Within DFT-PBE, W (Im-3m) (-2% biaxial strain in the (001) plane) is found to have a N(E) within ~0.2 eV of EF of 0.453 states/eV per atom, an average band velocity magnitude at EF of 8.184 10⁵ m/s and a direction-averaged in-plane stress σip (positive for tension) of -11.71 GPa. L10 FePt (P4/mmm) was studied in DFT (LDA), where its N(E) within ~0.2 eV of EF equals 0.772 states/eV per atom, its average band velocity magnitude at EF equals 4.356 10⁵ m/s, its spin polarization near the Fermi level equals -12.77 % and its largest on-site spin moment equals 2.659 μ_B. When it is measured, the ordered moment is 2.8 μB (for Fe, by neutron diffraction, on a bulk sample). ThCr2Si2-type SrPd2Sb2 (I4/mmm, no. 139) (+1.5% (001) biaxial strain, out-of-plane dimension fixed) was studied in DFT-PBE, where its N(E) within ~0.2 eV of EF equals 0.406 states/eV per atom, its E_strain equals 5.233 meV atom⁻¹ and its direction-averaged in-plane stress σip (positive for tension) equals 2.088 GPa. Within PBE+D3, Na4PNBr2 (P3m1, no. 156) is found to have a N(E) within ~0.2 eV of EF of 0.185 states/eV per atom. HfTi4CN4 (Imm2, no. 44) (cell parameters taken from HfZr4CN4) was studied in DFT-PBEsol, where its N(E) within ~0.2 eV of EF equals 0.443 states/eV per atom. Within DFT-PBEsol, PtAgIr3 (R3m, no. 160) (cell parameters taken from PtAgCu3) is found to have a N(E) within ~0.2 eV of EF of 0.982 states/eV per atom. ordered Ba0.5Ca0.5NbO3 (P4/mmm, no. 123) was studied in DFT-PBE, where its N(E) within ~0.2 eV of EF equals 0.247 states/eV per atom. L12 TaCo3 (Pm-3m, no. 221) (+3% (111) biaxial strain, out-of-plane dimension fixed) was studied in DFT-PBE, where its N(E) within ~0.2 eV of EF equals 1.010 states/eV per atom and its average band velocity magnitude at EF equals 2.416 10⁵ m/s. Within DFT (LDA), Mo5Ni (P-6m2, no. 187) is found to have a N(E) within ~0.2 eV of EF of 1.107 states/eV per atom. Within WC, In2MgPb (P63/mmc, no. 194) (remark: doubtful: the k-mesh, or the interpolation on it, may be too coarse) is found to have a N(E) within ~0.2 eV of EF of 0.405 states/eV per atom. Within DFT-PBE, ordered Hf0.5Ti0.5Si (Pmmm, no. 47) is found to have a N(E) within ~0.2 eV of EF of 0.514 states/eV per atom and an average band velocity magnitude at EF of 4.356 10⁵ m/s. TiMo2 (I4/mmm, no. 139) was studied in DFT-PBE, where its N(E) within ~0.2 eV of EF equals 0.803 states/eV per atom, its VRH shear modulus G equals 86.91 GPa, its E_VRH equals 227.0 GPa, its elastic stiffness c11 equals 380.4 GPa, its elastic stiffness c12 equals 98.20 GPa and its elastic stiffness c13 equals 119.7 GPa. Within rev-vdW-DF2, WOTe (P-6m2, no. 187) is found to have a N(E) within ~0.2 eV of EF of 0.271 states/eV per atom. Within DFT-PBEsol, In2GaSb3 (P3m1, no. 156) (biaxially strained by +2% in the (0001) plane) (remark: doubtful) is found to have a N(E) within ~0.2 eV of EF of 0.044 states/eV per atom. Pb4CCl4 (I4/mmm, no. 139) was studied in DFT (r2SCAN) (remark: doubtful), where its N(E) within ~0.2 eV of EF equals 0.273 states/eV per atom. Within DFT-PBEsol, K2InAs (P63/mmc, no. 194) is found to have a N(E) within ~0.2 eV of EF of 0.410 states/eV per atom. Within SCAN, MoSnS4 (C2/m) is found to have a N(E) within ~0.2 eV of EF of 0.378 states/eV per atom. Ba2BiTaO6 (P4/mmm, no. 123) (under 12 GPa) was studied in DFT (LDA), where its N(E) within ~0.2 eV of EF equals 0.099 states/eV per atom. antifluorite Mg2Pb was studied in DFT-PBEsol, where its N(E) within ~0.2 eV of EF equals 0.097 states/eV per atom. Within DFT-PBEsol, Cd2AsBr (P-6m2) is found to have a N(E) within ~0.2 eV of EF of 0.276 states/eV per atom and an average band velocity magnitude at EF of 4.588 10⁵ m/s. Within rev-vdW-DF2, ThRu2Ge2 (I4/mmm, no. 139) (uniaxial [110] strain of +0.8%) is found to have a N(E) within ~0.2 eV of EF of 0.475 states/eV per atom. BaPbIrO4 (I4mm, no. 107) was studied in DFT-PBE, where its N(E) within ~0.2 eV of EF equals 0.458 states/eV per atom. TaNb2 (Fmmm, no. 69) (biaxially strained by -0.8% in the (001) plane) was studied in LAK, where its N(E) within ~0.2 eV of EF equals 1.306 states/eV per atom and its average band velocity magnitude at EF equals 5.000 10⁵ m/s. B27 FeB (non-spin-polarized) was studied in revPBE, where its N(E) within ~0.2 eV of EF equals 1.394 states/eV per atom and its energy difference E − E(FM start) equals 170.3 meV per Fe atom. Within DFT-PBEsol, Hf2ZrC3 (P-3m1, no. 164) (cell parameters taken from Hf2TiC3) is found to have a N(E) within ~0.2 eV of EF of 0.138 states/eV per atom, an intraband plasma frequency ωp (isotropic average) of 3.454 eV, a Drude ħω_p (ab-plane component) of 3.426 eV, a free-carrier plasma energy in the c direction of 3.507 eV, an orientation-averaged ρλ product of 28.24 10⁻¹⁶ Ω m² and a basal-plane resistivity scaling figure of merit (ρ0λ) of 29.11 10⁻¹⁶ Ω m². Fe2Co2N (P4/mmm, no. 123) (biaxially strained by +1.6% in the (001) plane) was studied in DFT-PBEsol, where its N(E) within ~0.2 eV of EF equals 0.920 states/eV per atom, its spin polarization near the Fermi level equals -49.55 % and its largest on-site spin moment equals 2.400 μ_B. Within DFT (r2SCAN), LaPdInO4 (I4mm) (remark: doubtful) is found to have a N(E) within ~0.2 eV of EF of 0.057 states/eV per atom. La3Si2 (P4/mbm) was studied in optB86b-vdW, where its N(E) within ~0.2 eV of EF equals 1.104 states/eV per atom. Within DFT (LDA), MoTaS2Te2 (P-6m2, no. 187) is found to have a N(E) within ~0.2 eV of EF of 0.561 states/eV per atom. CoB (Pnma, no. 62) was studied in SCAN (remark: doubtful), where its N(E) within ~0.2 eV of EF equals 0.148 states/eV per atom. Within DFT (LDA), MoVN2 (P-6m2, no. 187) is found to have a N(E) within ~0.2 eV of EF of 0.409 states/eV per atom and an average band velocity magnitude at EF of 3.615 10⁵ m/s. TiTaCSi (R3m, no. 160) was studied in LAK, where its N(E) within ~0.2 eV of EF equals 0.534 states/eV per atom and its average band velocity magnitude at EF equals 4.843 10⁵ m/s.